Simulation summary

## Mg2Zn2SSe3 in Pmm2
PBEsol+D3(BJ) results
formation enthalpy: -0.9 eV per atom

## MoCo3 in I4/mmm
DFT-LDA results
remark: doubtful: it includes the strain energy of another functional's geometry
formation enthalpy: -0.1 eV per atom
measured: MoCo3 (P63/mmc): formation enthalpy = -21.2 kJ/mol (298 K, solid-electrolyte emf data)

## orthorhombic MoW2TaSi8 in Cmmm
HSE results
formation enthalpy: -0.4 eV per atom

## rhombohedral GaMg2Ag in R3m
r2SCAN+SOC results
formation enthalpy: -0.1 eV per atom

## InGa4AlN6 in P3m1
DFT-LDA results
formation enthalpy: -0.8 eV per atom

## Heusler AlNi2Ta
GGA-PBEsol results
formation enthalpy: -0.5 eV per atom

## rhombohedral HfWS2Se2 in R3m
r2SCAN+rVV10 results
formation enthalpy: -1.1 eV per atom

## trigonal TaSnTiSe6 in P3m1
rVV10 results
formation enthalpy: -0.7 eV per atom

## trigonal Hg5ZnSe4Te2 in P3m1
GGA-PBEsol results
formation enthalpy: -0.2 eV per atom

## tetragonal PbGe7 in I-42m
GGA-PBEsol results
formation enthalpy: 0.1 eV per atom

## tetragonal Al3CoRh2 in P4/mmm
DFT-LDA results
formation enthalpy: -1.0 eV per atom

## A-type Y2O3
HSE results
formation enthalpy: -3.7 eV per atom
measured: Y2O3 (Ia-3): formation enthalpy = -1906.7 kJ/mol

## Cu4Pt in C2/m
vdW-DF3-opt2 results
remark: doubtful: it includes the strain energy of another functional's geometry
formation enthalpy: -0.1 eV per atom

## cubic GaRuSr2O6 in Fm-3m
GGA-PBEsol results
remark: not the ground state
formation enthalpy: -2.1 eV per atom

## tetragonal SnCdS2 in P4/mmm
vdW-DF-cx results
formation enthalpy: -0.6 eV per atom

## Ca2Sn2SbP in P4mm
GGA-PBEsol results
formation enthalpy: -0.7 eV per atom